ReTa (P4/nmm) by DFT-LDA -> theoretical Eg 0.00 eV
cubic lithium iodide by PBE0@PBE -> theoretical Eg 6.00 eV [experimental value: band gap = 6.1 eV (rock salt, mostly low-temperature values)]
NiAs-type SnCu (P63/mmc), -1% uniaxial strain along [0001] by GGA-PBE -> theoretical Eg 0.00 eV
Li3As (P63/mmc), on the lattice of Li3P by GW (G0W0@PBE) -> theoretical Eg 1.19 eV
antifluorite dipotassium selenide, pressure: 4 GPa by r²SCAN -> theoretical Eg 2.99 eV
wurtzite ZnO (P63mc), +1.5% uniaxial strain along [0001] by GGA-PBE -> theoretical Eg 0.79 eV [experimental value: unstrained ZnO (P63mc): band gap = 3.2 eV (bulk)]
ordered Cs0.75Na0.25Cl (Pm-3m) by GGA-PBEsol -> theoretical Eg 4.05 eV
KS3Br (R3m) by HSE06@PBE -> theoretical Eg 2.80 eV
rock-salt muriate of potash (Fm-3m) by PW91 -> theoretical Eg 5.28 eV [experimental value: band gap = 8.5 eV (NaCl type)]
ordered W0.75Mo0.25 (P4/mmm) by GGA-PBEsol -> theoretical Eg 0.00 eV
NbAs (P-6m2) by DFT-LDA -> theoretical Eg 0.00 eV [experimental value: NbAs (I41md): band gap = 0 eV (metallic, no gap)]
quartz (silicon(IV) oxide) (P3121), biaxially strained by +1% in the (0001) plane by GGA-PBE -> theoretical Eg 5.66 eV [experimental value: unstrained SiO2 (quartz, P3121): band gap = 9.0 eV (approximate)]